First-principles data

hexagonal LaRu (space group P6$_{3}$/mmc) was studied in PET-MAD-S 1.6 (machine-learned potential), where its cell volume per atom equals 25 Å3/atom.

rhombohedral LiAgPbMnCl$_{6}$ (space group R3) was studied in BEEF-vdW, where its cell volume per atom equals 26 Å3/atom.

Within MEAM (force field), L12 TiPt$_{3}$ (space group Pm-3m) is found to have a cell volume per atom of 15 Å3/atom. Experiment gives it a volume of 14.80 Å³/atom (diffraction).

orthorhombic BaTeSeS (space group Pmm2) was studied in PET-MAD-S 1.6 (machine-learned potential), where its cell volume per atom equals 30 Å3/atom.

tetragonal NbNi (space group P4/nmm) was studied in PET-OMat-S (machine-learned potential), where its cell volume per atom equals 15 Å3/atom.

Within PET-OMat-S (machine-learned potential), HfV (space group Pm-3m) is found to have a cell volume per atom of 18 Å3/atom.

monoclinic PdAuSn$_{8}$ (space group P2/c) was studied in PET-OMAD-S (machine-learned potential), where its cell volume per atom equals 24 Å3/atom.

Within r2SCAN-L, PdPtSn4 (space group P4/mmm) is found to have a cell volume per atom of 23 Å3/atom.

Within PET-OMAD-S+D3(BJ) (machine-learned potential), monoclinic InGaBP$_{3}$ (space group Cm) is found to have a cell volume per atom of 18 Å3/atom.

Within PET-OMat-S (machine-learned potential), orthorhombic TiNiPdSiGe (space group Imm2) is found to have a cell volume per atom of 15 Å3/atom.

Ag3SbSe3Te (space group R3m) was studied in MACE-MPA-0 (machine-learned potential), where its cell volume per atom equals 34 Å3/atom.

CsRbMgI4 (space group I4mm) was studied in vdW-DF2, where its cell volume per atom equals 48 Å3/atom.

tetragonal Ti$_{2}$PtSi$_{2}$ (space group P4/mbm) was studied in r2SCAN+SOC, where its cell volume per atom equals 15 Å3/atom.

orthorhombic Cu$_{4}$CaCdSi$_{2}$Te$_{8}$ (space group Amm2) was studied in PBEsol, where its cell volume per atom equals 28 Å3/atom.

monoclinic PtPd$_{6}$Au$_{2}$ (space group C2/m) was studied in MACE-MPA-0 (machine-learned potential), where its cell volume per atom equals 16 Å3/atom.

rhombohedral Fe$_{4}$Co$_{3}$ (space group R-3m) was studied in PBEsol, where its cell volume per atom equals 11 Å3/atom.

orthorhombic RuCo$_{5}$Al$_{6}$ (space group Cmmm) was studied in SevenNet-0 (machine-learned potential), where its cell volume per atom equals 12 Å3/atom.

tetragonal Y$_{2}$O$_{2}$BrI (space group P4mm) was studied in HSE06+D3, where its cell volume per atom equals 22 Å3/atom.

Within PBEsol, rhombohedral MgScS$_{2}$ (space group R-3m) is found to have a cell volume per atom of 17 Å3/atom.

Within r²SCAN, rhombohedral Fe$_{2}$Ir$_{3}$ (space group R-3m) is found to have a cell volume per atom of 14 Å3/atom.

Ta2NbRu2Cu (space group P4mm) was studied in r²SCAN, where its cell volume per atom equals 16 Å3/atom.

Ba4Y4SbAs3 (space group Amm2) was studied in r²SCAN, where its cell volume per atom equals 33 Å3/atom.

Within LDA, monoclinic Sn$_{2}$GeSSe$_{5}$ (space group Cm) is found to have a cell volume per atom of 23 Å3/atom.

Within r²SCAN, tetragonal MgCu$_{2}$SiSe$_{4}$ (space group I-42m) is found to have a cell volume per atom of 22 Å3/atom. When MgCu2SiSe4 (Pmn21) is measured, the volume is 21.98 Å³/atom (293 K, diffraction).